First-principles data

ScCu4ZnAl2 (space group P4/mmm), on the lattice of TiCu4ZnAl2 by SG4 → DOS near EF (about ±0.2 eV) 0.369 states/eV per atom
orthorhombic FrCs3Br4Cl4 (space group Amm2, orthorhombic) by PET-MAD-S 1.6 (machine-learned potential) → atomic volume 41.5 A^3/atom
Mg2Y2LuIn (space group P-3m1) by PBEsol → heat of formation -0.26 eV per atom
orthorhombic Ta2WTi3 (space group Amm2, orthorhombic) by vdW-DF3-opt2 → DOS near EF (about ±0.2 eV) 1.376 states/eV per atom
trigonal BaScPd2Ga2 (space group P-3m1, trigonal) by PBEsol → out-of-plane (c-axis) ρλ product 21.33 10⁻¹⁶ Ω m², νH 0.384, speed of sound (longitudinal, polycrystalline) 3.659 km s⁻¹, polycrystalline transverse sound velocity 1.587 km s⁻¹, θD from elastic constants 192.1 K
Au3Zn2 (space group Immm) by PBEsol → θD from elastic constants 183.0 K
orthorhombic MgB2C2 (space group Pnnm, orthorhombic), at 20 GPa by r2SCAN (remark: without LO-TO splitting) → highest-frequency Γ mode without LO–TO splitting 1240 cm^-1
tetragonal Ga4AsSb3 (space group I-42m, tetragonal) by LDA → calculated bandgap 0.00 eV; vs lab value: GaAs0.25Sb0.75 (alloy, F-43m): band gap 0.68 eV (polycrystal, 300 K, optical)
orthorhombic RaAlInTe4 (space group I222, orthorhombic), -2.4% uniaxial strain parallel to [100] by HSE06 → length of lattice vector a 6.790 Å, b lattice parameter 8.797 Å, lattice parameter c 8.956 Å, mass density 5.452 g cm⁻³, ⟨dNN⟩ 2.810 Å, shortest Ra–neighbor distance in the first coordination shell 3.705 Å
tetragonal Pb6ZnTe7 (space group I4/mmm, tetragonal) by r2SCAN → effective mass of electrons 0.18 m_e
VMn2Ga (space group I4/mmm) by LDA (remark: doubtful) → net magnetic moment μ 0.49 μB per atom; vs lab value: VMn2Ga (L21, Fm-3m): saturation moment per atom 0.47 μB (at 4.2 or 5 K)
monoclinic CuZr2 (space group C2/m, monoclinic) by PBEsol → atomic volume 18.8 A^3/atom; vs lab value: CuZr2 (I4/mmm): volume 19.33 Å³/atom (diffraction)
rhombohedral Al2PSb (space group R3m, rhombohedral), at 1 GPa by r2SCAN (remark: without LO-TO splitting) → highest-frequency Γ mode without LO–TO splitting 443 cm^-1
SrPd2Pt2Ag (space group Imm2) by PET-OMAD-S (machine-learned potential) → polycrystalline transverse sound velocity 2.061 km s⁻¹, θD from elastic constants 263.0 K
tetragonal Ba5In (space group P4/mmm, tetragonal), +2.4% (100) biaxial strain, out-of-plane dimension fixed by HSE12 → DOS near EF (about ±0.2 eV) 1.040 states/eV per atom, energy relative to the unstrained structure 5.599 meV per atom, average in-plane normal stress (+ tensile, − compressive) 0.607 GPa
A15 Mo3Ga (space group Pm-3n) by PBEsol → heat of formation -0.20 eV per atom; vs lab value: formation enthalpy -66.4 kJ/mol (powder, high-temperature direct synthesis calorimetry)
SrAg2Te2 (space group P-3m1) by PET-OMat-S (machine-learned potential) → minimum optical phonon frequency ω_min at the Γ point (imaginary modes negative) 30.94 cm^-1
Ti4CdAg (space group P4/mmm) by HSE06 → calculated bandgap 0.00 eV
GaAl5N5As (space group R3) by r2SCAN+D3(BJ) (remark: doubtful: it includes the strain energy of another functional's geometry) → heat of formation -1.09 eV per atom
rhombohedral NaRuPb2O6 (space group R3, rhombohedral) by PBEsol+SOC → DOS near EF (about ±0.2 eV) 0.341 states/eV per atom, largest single-site spin moment (m_max) 0.948 μ_B, largest single-atom μ_orb (magnitude) 0.026 μ_B
orthorhombic SrYAuSTe2 (space group Cmcm, orthorhombic) by BLYP (remark: doubtful: it includes the strain energy of another functional's geometry) → heat of formation -1.31 eV per atom
rhombohedral Cs3SbS3 (space group R3m, rhombohedral) by PBEsol → effective mass of electrons 0.68 m_e
PbBi2O4 (space group R-3m) by DD-r2SCANH → calculated bandgap 3.24 eV
tetragonal V2Ru3In (space group P4/mmm, tetragonal) by PBEsol → electron-phonon resistivity at 300 K 76.5 μΩ·cm